Relaxed structures from a DFT study of Ca on As's site in As2Te3 (C2/m)

They can include metastable forms and reference structures, such as a clean host or a free molecule. Learned potentials proposed many of the starting structures, and made any amorphous part.

A periodic cell (As19CaTe30, charge +1), relaxed in DD-RSH-CAM:
50
Lattice="-0.8559 0 9.9521 7.3066 -10.0542 0.0239 7.3066 10.0542 0.0239" pbc="T T T"
Te 12.654 -0.005 0.239
Te 5.349 -6.014 0.345
Te 5.242 2.006 0.344
Te 5.347 6.009 0.336
Te 5.236 -1.999 0.354
As 10.184 -0.007 1.216
As 2.641 -2.047 1.274
As 2.649 2.041 1.265
As 10.17 -4.037 1.542
As 10.168 4.028 1.549
Te 7.282 -8.002 2.685
Te 7.27 7.991 2.679
Te 7.515 -3.923 2.821
Te 7.513 3.91 2.825
Te 7.737 -0.003 2.989
Te 5.018 0.012 3.186
Te 3.493 -3.947 3.337
Te 3.501 3.94 3.327
Te 11.068 -2.071 3.357
Te 11.072 2.065 3.362
As 8.29 -6.072 4.16
Ca 1.774 -0.011 4.231
As 8.28 6.064 4.161
As 8.694 -2.202 4.518
As 8.7 2.188 4.521
As 5.191 -6.024 5.67
As 5.356 -1.941 5.702
As 12.431 0.001 5.655
As 5.362 1.92 5.693
As 5.19 6.017 5.665
Te 2.833 -2.008 6.421
Te 2.842 2.001 6.409
Te 9.983 -4.079 6.546
Te 9.984 4.074 6.549
Te 9.994 0.002 6.582
Te 6.165 -8.05 7.114
Te 6.161 8.046 7.109
Te 6.227 -4.086 7.236
Te 6.219 4.083 7.235
Te 6.333 -0.009 7.287
As 10.792 -2.07 8.502
As 3.52 -0.005 8.498
As 10.79 2.064 8.505
As 3.599 -4.049 8.626
As 3.6 4.042 8.616
Te 0.971 -0.004 9.42
Te 8.319 -6.067 9.641
Te 8.321 -2.049 9.596
Te 8.321 2.048 9.601
Te 8.32 6.059 9.646

A periodic cell (As19CaTe30, charge -1), relaxed in DD-RSH-CAM:
50
Lattice="-0.8559 0 9.9521 7.3066 -10.0542 0.0239 7.3066 10.0542 0.0239" pbc="T T T"
Te 5.422 -5.992 0.322
Te 12.8 0.003 0.307
Te 5.421 5.999 0.321
Te 5.346 -1.995 0.405
Te 5.345 2.003 0.403
As 10.146 -4.12 1.327
As 10.146 4.124 1.332
As 10.34 0.001 1.479
As 2.779 -1.907 1.588
As 2.779 1.912 1.584
Te 7.587 -3.909 2.731
Te 7.586 3.913 2.732
Te 7.426 -7.958 2.76
Te 7.694 0.001 2.769
Te 7.426 7.964 2.76
Te 3.614 -3.989 3.385
Te 11.162 -2.035 3.373
Te 3.581 0.003 3.364
Te 11.16 2.037 3.375
Te 3.618 3.994 3.381
As 8.419 -5.982 4.194
As 8.415 5.986 4.194
As 8.699 -1.99 4.265
As 8.698 1.99 4.265
Ca 0.947 0.004 4.954
As 12.229 0.005 5.521
As 5.299 -5.991 5.702
As 5.302 6.001 5.702
As 5.244 -1.998 5.755
As 5.24 2.003 5.752
Te 10.147 -4.024 6.559
Te 2.753 -2.053 6.597
Te 2.753 2.06 6.597
Te 10.144 4.03 6.562
Te 9.895 0.003 6.655
Te 6.247 -8.129 7.018
Te 6.248 8.138 7.02
Te 6.295 -3.969 7.215
Te 6.249 0.004 7.229
Te 6.295 3.973 7.21
As 3.612 -4.007 8.626
As 10.894 -2.033 8.576
As 10.892 2.042 8.578
As 3.615 4.013 8.623
As 3.537 0 8.701
Te 8.388 -6.021 9.58
Te 8.387 6.024 9.586
Te 8.433 -1.982 9.653
Te 1.001 0 9.659
Te 8.432 1.987 9.654

A periodic cell (As19CaTe30, charge -1), relaxed in HSE06 with forces of up to 0.12 eV/Å left:
50
Lattice="-0.8559 0 9.9521 7.3066 -10.0542 0.0239 7.3066 10.0542 0.0239" pbc="T T T"
Te 5.413 -5.98 0.31
Te 12.79 0.003 0.295
Te 5.413 5.985 0.308
Te 5.322 -1.994 0.388
Te 5.323 2.001 0.388
As 10.158 -4.118 1.324
As 10.158 4.123 1.329
As 10.359 0 1.481
As 2.785 -1.894 1.597
As 2.786 1.899 1.593
Te 7.584 -3.915 2.737
Te 7.584 3.918 2.737
Te 7.435 -7.929 2.764
Te 7.695 0.002 2.789
Te 7.434 7.936 2.765
Te 3.606 -3.991 3.371
Te 11.158 -2.025 3.378
Te 3.622 0.004 3.35
Te 11.157 2.028 3.38
Te 3.609 3.995 3.367
As 8.428 -5.974 4.188
As 8.703 -1.995 4.243
As 8.701 1.996 4.244
As 8.424 5.979 4.189
Ca 0.955 0.004 4.948
As 12.233 0.006 5.555
As 5.29 -5.987 5.707
As 5.293 5.996 5.706
As 5.233 -1.998 5.762
As 5.23 2.004 5.761
Te 10.154 -4.027 6.571
Te 2.755 -2.043 6.6
Te 2.752 2.05 6.599
Te 10.152 4.034 6.574
Te 9.907 0.003 6.66
Te 6.246 -8.108 7.004
Te 6.246 8.116 7.004
Te 6.289 -3.965 7.205
Te 6.238 0.002 7.223
Te 6.29 3.972 7.203
As 3.597 -4 8.629
As 10.887 -2.041 8.579
As 10.887 2.05 8.579
As 3.599 4.004 8.626
As 3.521 0.002 8.707
Te 8.396 -6.005 9.589
Te 8.394 6.007 9.592
Te 8.439 -1.977 9.666
Te 1.013 0 9.667
Te 8.441 1.982 9.668

A periodic cell (As19CaTe30, charge -1), relaxed in DD-RSH-CAM:
50
Lattice="-0.8559 0 9.9521 7.3066 -10.0542 0.0239 7.3066 10.0542 0.0239" pbc="T T T"
Te 5.422 -5.98 0.338
Te 12.798 0.002 0.329
Te 5.422 5.987 0.337
Te 5.335 -1.991 0.397
Te 5.335 1.998 0.395
As 10.151 -4.112 1.339
As 10.15 4.116 1.343
As 10.335 0.001 1.477
As 2.773 -1.911 1.579
As 2.773 1.916 1.576
Te 7.557 -3.916 2.701
Te 7.664 0.001 2.729
Te 7.556 3.921 2.702
Te 7.412 -7.972 2.756
Te 7.41 7.978 2.756
Te 3.589 -4 3.384
Te 11.126 -2.033 3.369
Te 3.573 0.003 3.363
Te 11.124 2.036 3.371
Te 3.593 4.004 3.38
As 8.39 -5.982 4.182
As 8.659 -1.99 4.229
As 8.658 1.991 4.229
As 8.385 5.987 4.183
Ca 0.946 0.004 4.962
As 12.295 0.005 5.609
As 5.327 -5.99 5.723
As 5.263 -2.001 5.744
As 5.262 2.006 5.743
As 5.329 5.999 5.722
Te 10.168 -4.018 6.565
Te 2.769 -2.059 6.58
Te 2.77 2.066 6.581
Te 10.166 4.023 6.567
Te 9.94 0.003 6.675
Te 6.285 -8.113 7.072
Te 6.285 8.121 7.072
Te 6.314 -3.963 7.225
Te 6.26 0.003 7.222
Te 6.314 3.968 7.223
As 3.609 -4.008 8.618
As 10.899 -2.036 8.587
As 10.898 2.044 8.588
As 3.611 4.014 8.616
As 3.531 0.001 8.683
Te 8.392 -6.02 9.573
Te 8.434 -1.98 9.64
Te 8.433 1.985 9.64
Te 8.39 6.022 9.577
Te 1.004 0 9.65

A periodic cell (As19CaTe30, charge -1), relaxed in r2SCAN+rVV10:
50
Lattice="-0.8559 0 9.9521 7.3066 -10.0542 0.0239 7.3066 10.0542 0.0239" pbc="T T T"
Te 5.429 -5.975 0.331
Te 12.808 0.002 0.316
Te 5.431 5.981 0.329
Te 5.356 -1.992 0.405
Te 5.355 1.998 0.404
As 10.139 -4.119 1.319
As 10.138 4.121 1.326
As 10.336 0.001 1.476
As 2.784 -1.898 1.581
As 2.784 1.904 1.579
Te 7.559 -3.912 2.744
Te 7.558 3.918 2.747
Te 7.426 -7.965 2.764
Te 7.667 0 2.79
Te 7.427 7.974 2.765
Te 3.611 -3.993 3.373
Te 11.155 -2.037 3.374
Te 3.594 0.003 3.37
Te 11.154 2.038 3.378
Te 3.616 3.999 3.37
As 8.414 -5.986 4.202
As 8.409 5.991 4.205
As 8.687 -1.992 4.28
As 8.686 1.992 4.281
Ca 0.929 0.005 4.973
As 12.239 0.006 5.522
As 5.302 -5.985 5.693
As 5.259 -1.999 5.723
As 5.257 2.004 5.721
As 5.305 5.995 5.693
Te 10.151 -4.036 6.572
Te 2.764 -2.035 6.589
Te 2.763 2.043 6.59
Te 10.147 4.043 6.575
Te 9.907 0.002 6.657
Te 6.262 -8.105 7.025
Te 6.261 8.114 7.026
Te 6.308 -3.96 7.209
Te 6.254 0.003 7.223
Te 6.31 3.964 7.207
As 3.612 -3.995 8.625
As 10.899 -2.04 8.584
As 10.897 2.048 8.585
As 3.614 4.002 8.623
As 3.534 0 8.702
Te 8.381 -6.026 9.571
Te 8.418 -1.976 9.64
Te 0.996 0.001 9.642
Te 8.417 1.98 9.64
Te 8.38 6.028 9.579
